Nb8Au (space group I4/mmm), -1% biaxial strain in the (001) plane by PET-OMAD-S (machine-learned potential) → volume 17.4 Å³/atom
K2Sn2O5 (space group C2/m) by DFT-r2SCAN → volume 17.9 Å³/atom
SrZn2Sb2 (space group P-3m1), +2.4% uniaxial strain along [1-100] by DFT-r2SCAN → volume 27.6 Å³/atom [measured: unstrained SrZn2Sb2 (P-3m1): volume 27.06 Å³/atom (diffraction)]
Ca3Ta2O3Te4 (space group P6_3) by OFR2 → volume 22.5 Å³/atom
Ti4MoIr3 (space group I4/mmm) by DFT-PBEsol → volume 14.6 Å³/atom
Tl4SnSe8 (space group R3m) by DFT-PBEsol → volume 28.7 Å³/atom
UCaO4 (space group R-3m) by DFT-r2SCAN → volume 12.7 Å³/atom
Y4Hf2As5P (space group Cm), -1.2% uniaxial strain along [010] by DFT-PBEsol → volume 21.6 Å³/atom